First-principles data

Ba3SrNb2O9 [P63/mmc], (0001) biaxial strain, ε = -2.25% by r2SCAN → calculated minimum direct energy gap 4.036 eV
baddeleyite-type NbNO [P21/c], +3% biaxial strain in the (001) plane, other dimensions held by HSE06@PBE → calculated minimum direct energy gap 3.106 eV [measured: NbNO (P21/c): optical gap = 2.1 eV (at an unstated temperature, on a film)]